Computed values

Formula & Space group & System & Theory & Remark & Atomic volume [Å3/atom] & experiment \\
\hline
Ta$_{2}$CrC$_{3}$ & Immm & -1% isotropic strain within the (001) plane & MACE-MPA-0 (machine-learned potential) & - & 10 & - \\
Sc$_{2}$InAlN$_{4}$ & P2/m & -0.5% isotropic strain within the (001) plane & MACE-MPA-0+D3(BJ) (machine-learned potential) & - & 11 & - \\
TaNbN2 & P3m1 & - & MACE-MPA-0 (machine-learned potential) & - & 13 & - \\
Pb$_{3}$Sn$_{2}$TiO$_{9}$ & Pm & +1.6% isotropic strain within the (001) plane & MACE-MPA-0 (machine-learned potential) & - & 14 & - \\
TiOF$_{2}$ & P4/mmm & - & GGA-PBE & - & 14 & - \\
TaNbRu6 & P4/mmm & - & GGA-PBEsol & - & 14 & - \\
LiAg & P3m1 & [11$\bar{2}$0] axis strained uniaxially by +2% & GGA-PBE & - & 18 & unstrained LiAg (Pm-3m): volume = 15.90 Å³/atom (diffraction) \\
ZrMoN$_{2}$ & P4/mmm & - & GGA-PBE & - & 11 & - \\
Li$_{2}$TaNbO$_{6}$ & R3 & +0.5% isotropic strain within the (11$\bar{2}$0) plane & GGA-PBE & - & 11 & - \\
2H-CrSe$_{2}$ & - & -1% isotropic strain within the (0001) plane & r2SCAN+rVV10 & - & 19 & - \\
AlBAs$_{2}$ & P$\bar{4}$m2 & - & PET-OMAD-S (machine-learned potential) & - & 18 & - \\
GeO & Cmc2$_{1}$ & - & rev-vdW-DF2 & - & 15 & - \\
pyrochlore Y$_{2}$Hf$_{2}$O$_{7}$ & - & [110] axis strained uniaxially by +0.5% & GGA-PBE & - & 13 & - \\
W & Fm$\bar{3}$m & - & PW91 & - & 17 & W (Im-3m): volume = 15.85 Å³/atom (diffraction) \\
RhCuCd4 & I422 & - & GGA-PBEsol & - & 18 & - \\
LiNiO$_{6}$Cl & P312 & +1% isotropic strain within the (11$\bar{2}$0) plane & PET-MAD-S 1.6 (machine-learned potential) & - & 10 & - \\
PtPd$_{5}$Si$_{3}$ & Amm2 & - & PET-OMat-S (machine-learned potential) & - & 15 & - \\
Ti$_{2}$Si$_{3}$C$_{5}$ & R3m & - & rev-vdW-DF2 & - & 11 & - \\
Al$_{4}$P$_{2}$AsSb & Pmm2 & at 3 GPa & GFN1-xTB (tight binding) & - & 21 & - \\
Co2PtGe & Fm-3m & - & r2SCAN meta-GGA & doubtful & 13 & - \\
Cd$_{2}$ZnSeTe$_{2}$ & Imm2 & +3% isotropic strain within the (100) plane & SevenNet-0 (machine-learned potential) & - & 33 & - \\
TeMo$_{3}$O$_{12}$ & Pm & - & r2SCAN+rVV10 & - & 12 & - \\
NbMoCN & P3m1 & - & SevenNet-l3i5 (machine-learned potential) & - & 11 & - \\
NbW$_{3}$Se$_{8}$ & Pmm2 & [100] axis strained uniaxially by +2.4% & GFN1-xTB (tight binding) & - & 19 & - \\
wurtzite HgTe & P6$_{3}$mc & - & GGA-PBEsol & - & 35 & HgTe (F-43m): volume = 33.50 Å³/atom (diffraction) \\
Mo$_{2}$CoNiSi$_{8}$ & P2/m & at 8 GPa & GGA-PBE & - & 14 & - \\
Ni & Fm-3m & - & DFT-LDA & - & 10 & volume = 10.94 Å³/atom (293 K, diffraction) \\
SnGe & I2$_{1}$2$_{1}$2$_{1}$ & -2.4% isotropic strain within the (001) plane & GFN1-xTB (tight binding) & - & 28 & - \\
BaSrZr2O6 & P4/mmm & - & GGA-PBEsol & - & 14 & - \\
Al2NP & P-3m1 & - & rev-vdW-DF2 & - & 12 & - \\
InAl$_{2}$As$_{3}$ & I$\bar{4}$m2 & - & PET-MAD-S 1.6+D3(BJ) (machine-learned potential) & - & 24 & - \\
wurtzite InN & P63mc & - & r2SCAN+rVV10 & - & 16 & volume = 15.39 Å³/atom (diffraction) \\